Simulation summary

Measurements on unstrained ReSTe (F-43m) find a volume of 21.19 Å³/atom (diffraction). With DFT (r2SCAN), we obtain for ReSTe (F-43m) (-3% uniaxial strain along [110]) a V/N of 21 Å³ per atom.
Calculations on TiTaFeCo (F-43m) (-2% biaxial strain in the (001) plane) with r2SCAN+SOC yield a net spin moment of 0.5 μB per atom.